Simulation summary

Task: estimate the DFT (r2SCAN) result for the (0001) face of Bi2NiPd4Te4 in P3m1 (spin-paired calculation).
Answer: surface formation energy 0.17 J/m^2

Q: What does the study of doping limits (r2SCAN, against HSE06's band edges) give for Ba2MgTe3 in Pnma?
A: The n-type doping limit (E_CBM − E_F) is -0.25 eV.

Task: estimate the evGW0 from r2SCAN result for AgGa6Br6Cl5 in P1.
Answer: lowest direct quasiparticle bandgap at the evGW₀ level 3.05 eV

Task: estimate the DFT (r2SCAN) result for Ti8Ga2C4Bi3 in R3.
Answer: volumetric mass density 6.76 g/cm3, decomposition energy (negative if stable) 14 meV per atom, cohesive energy per atom 5.43 eV atom⁻¹ and Fermi-level density of states 0.39 per eV per atom

Q: What does hybrid DFT (HSE06) give for AsS3 in P321?
A: The calculated minimum direct band gap is 3.29 eV and the calculated fundamental gap including spin–orbit effects is 2.77 eV.

Task: estimate the DFT (r2SCAN) result for Ag2CrO4 in Fddd.
Answer: mean atomic volume 13.8 Å³ per atom
Experimentally, Ag2CrO4 (Pnma) has a volume of 13.99 Å³/atom (diffraction).

Q: What does r2SCAN+D4 give for LiC32O4N2H33 in P1?
A: The volumetric mass density is 1.40 g/cm3 and the decomposition energy (negative if stable) is 196 meV per atom.

Task: estimate the DFT (r2SCAN) result for Pb4HfTi3O12 in I4mm.
Answer: net magnetization 0.00 Bohr magnetons per atom

Task: estimate the the study of adsorption in HSE06 (starting from r2SCAN's structures) result for the (100) face of MgB2C2 in Pnnm.
Answer: C adsorption energy (HSE06) 4.68 eV

Task: estimate the hybrid DFT (HSE06) result for β-Ga2O3 in C2/m (remark: or more).
Answer: smallest HSE06 direct gap between the first and second conduction bands near the band edge 3 eV

Task: estimate the DFT (r2SCAN) result for bixbyite La2O3.
Answer: bulk elastic modulus 119 GPa
As measured, La2O3 (P-3m1) has a bulk modulus of 113 GPa (powder, high-pressure equation of state).

Task: estimate the r2SCAN+rVV10 result for the (100) face of Cs2HfO3 in Cmcm.
Answer: surface formation energy 0.46 J/m^2